DFT results

Formula, Symmetry, System, Functional, Remark, Result, observed
Br1 Ca1 P1 Sr1, P4/mmm, -, GGA-PBEsol, -, lattice constant a 4.325 Å; length of lattice vector c 5.843 Å; ρ 3.625 g/cm^3; mean nearest-neighbour distance 2.921 Å; closest atom–atom distance 2.921 Å, -
Ga2 Se1 Te1, R3m, "As-on-Se substitution, under -0.5% of biaxial strain in the (0001) plane (on the ordered crystal's own axes), 7.69% As", PBE+D3(BJ), -, lattice constant a 3.919 Å; length of lattice vector c 24.08 Å; mean dopant–neighbour distance over the 3 closest atoms 2.468 Å; relative change in mean atomic volume -1.266 %, -
rammelsbergite (NiAs2), Pnnm, -, GGA-PBEsol, -, lattice constant a 4.734 Å; b-axis length 5.760 Å; length of lattice vector c 3.534 Å; ρ 7.188 g/cm^3; mean nearest-neighbour distance 2.333 Å; closest atom–atom distance 2.333 Å, "a = 4.79 Å (oP6, on the paper's own axes), density 7.1 g/cm³ (rammelsbergite)"
AlIn3NSb3, R3m, under +1.2% of biaxial strain in the (0001) plane (on the ordered crystal's own axes), GGA-PBEsol, -, lattice constant a 8.587 Å; length of lattice vector c 10.31 Å, -
"clinocervantite (antimony(III,V) oxide)", -, -, GGA-PBEsol, -, lattice constant a 12.07 Å; b-axis length 4.870 Å; length of lattice vector c 5.407 Å; ρ 6.647 g/cm^3; mean nearest-neighbour distance 2.006 Å; cell angle beta (conventional cell) 104.7 °, "a = 12.061, b = 4.836, c = 5.383 Å (single crystal, single-crystal X-ray diffraction, on the paper's own axes); SbO2 (phase not stated): density 6.641 g/cm³ (powder, specific gravity, heated at 740-830 C for 21 h)"
S1 Se3 W2, Pmn2₁, -, PBE+D3(BJ), -, lattice constant a 3.248 Å; b-axis length 12.68 Å; length of lattice vector c 5.620 Å, -
Mo1 N2 W1, P6₃/mmc, "Mn-on-W substitution, 1 in 8", GGA-PBE, -, lattice constant a 2.853 Å; length of lattice vector c 11.50 Å; mean dopant–neighbour distance over the 6 closest atoms 2.226 Å; relative change in mean atomic volume -0.659 %, -
Cr1 Nb1 P2 W2, P4mm, -, GGA-PBE, -, lattice constant a 3.182 Å; length of lattice vector c 8.660 Å; ρ 10.88 g/cm^3; mean nearest-neighbour distance 2.531 Å; closest atom–atom distance 2.482 Å, -
trigonal Te, P3121, "P substituting for Te, 3.7% P", PBE+D3(BJ), "doubtful: the k-mesh, or the interpolation on it, may be too coarse", lattice constant a 4.349 Å; length of lattice vector c 5.930 Å; mean dopant–neighbour distance over the 2 closest atoms 2.572 Å; relative change in mean atomic volume 0.547 %, -
alpha-trisilicon tetranitride, -, "Al-on-Si substitution (site 2 of 2), 1 in 12", GGA-PBE, -, lattice constant a 7.880 Å; length of lattice vector c 5.654 Å; mean dopant–neighbour distance over the 4 closest atoms 1.844 Å; relative change in mean atomic volume 1.729 %, -
alpha-cristobalite silicon(IV) oxide, P4₃2₁2, -, GGA-PBE, -, lattice constant a 5.092 Å; length of lattice vector c 7.111 Å; ρ 2.165 g/cm^3; mean nearest-neighbour distance 1.625 Å; closest atom–atom distance 1.625 Å, "a = 4.97, c = 6.92 Å (α cristobalite), density 2.3 g/cm³ (cristobalite, listed as specific gravity)"
Rh, Fm-3m, -, GGA-PBEsol, -, lattice constant a 3.780 Å; ρ 12.66 g/cm^3; mean nearest-neighbour distance 2.673 Å; mean separation ⟨d⟩ between rhodium and its 12 closest neighbors 2.673 Å, "a = 3.804 Å (fcc, 298 K), density 12.44 g/cm³ (at STP)"
Hf1 Mg1 O5 Ti1, C2/m, "La-on-Hf substitution, 1 in 6", GGA-PBEsol, -, lattice constant a 10.06 Å; b-axis length 3.873 Å; length of lattice vector c 10.22 Å; mean dopant–neighbour distance over the 6 closest atoms 2.346 Å; relative change in mean atomic volume 1.935 %, -
Ag1 Al3, P4/mmm, "Si-on-Al substitution (next to 4 Ag and 8 Al), under -1% of biaxial strain in the (001) plane, 8.33% Si", GGA-PBE, -, lattice constant a 2.860 Å; length of lattice vector c 8.106 Å; mean dopant–neighbour distance over the 12 closest atoms 2.869 Å; relative change in mean atomic volume 0.701 %, -
TaPt2S4Se2, P-3m1, "I substituting for Se, 1 in 8", PBE+D3(BJ), -, lattice constant a 3.552 Å; length of lattice vector c 16.04 Å; mean dopant–neighbour distance over the 3 closest atoms 2.725 Å; relative change in mean atomic volume 1.849 %, -
Ag1 Li1 Mg2, Fm-3m, -, GGA-PBE, -, lattice constant a 6.679 Å; ρ 3.643 g/cm^3; mean nearest-neighbour distance 2.892 Å; closest atom–atom distance 2.892 Å, -
rutile vanadium(IV) oxide, -, -, r²SCAN, -, lattice constant a 4.544 Å; length of lattice vector c 2.836 Å, "a = 4.54 Å (rutile, X-ray diffraction)"
Mo1 Si4 Ti2 W1, Pmm2, "Pb-on-Ti substitution (next to 6 Si, 2 Ti and 4 W), 1 in 8", GGA-PBEsol, -, lattice constant a 3.054 Å; b-axis length 8.017 Å; length of lattice vector c 4.813 Å; mean dopant–neighbour distance over the 12 closest atoms 2.881 Å; relative change in mean atomic volume 2.829 %, -
Al4P3N, P-43m, -, GGA-PBE, -, lattice constant a 5.215 Å, -
inverse perovskite Sc₃AlC, -, "Ga-on-Al substitution, 12.5% Ga", GGA-PBEsol, -, lattice constant a 4.467 Å; mean dopant–neighbour distance over the 12 closest atoms 3.146 Å; relative change in mean atomic volume -0.301 %, -
In2Ga2SSe3, P3m1, "Cd substituting for Ga (next to 1 Ga and 3 Se), 12.5% Cd", PBE+D3(BJ), -, lattice constant a 3.889 Å; length of lattice vector c 16.04 Å; mean dopant–neighbour distance over the 4 closest atoms 2.607 Å; relative change in mean atomic volume 0.607 %, -
B1 C5 Hf3 Ta3, Cm, "Ti-on-Ta substitution (next to 1 B and 5 C), 16.7% Ti", GGA-PBEsol, -, lattice constant a 13.95 Å; b-axis length 3.200 Å; length of lattice vector c 6.421 Å; mean dopant–neighbour distance over the 6 closest atoms 2.232 Å; relative change in mean atomic volume -0.539 %, -
Ge1 Se4 Sn1, I-4, "Ga-on-Sn substitution, under +1.5% of biaxial strain in the (001) plane, 1 in 5", GGA-PBE, -, lattice constant a 6.284 Å; length of lattice vector c 9.727 Å; mean dopant–neighbour distance over the 4 closest atoms 2.460 Å; relative change in mean atomic volume -1.210 %, -
beta-tin monotelluride, -, "P-on-Te substitution, 1 in 16", GGA-PBEsol, -, lattice constant a 6.225 Å; mean dopant–neighbour distance over the 6 closest atoms 2.883 Å; relative change in mean atomic volume -2.489 %, -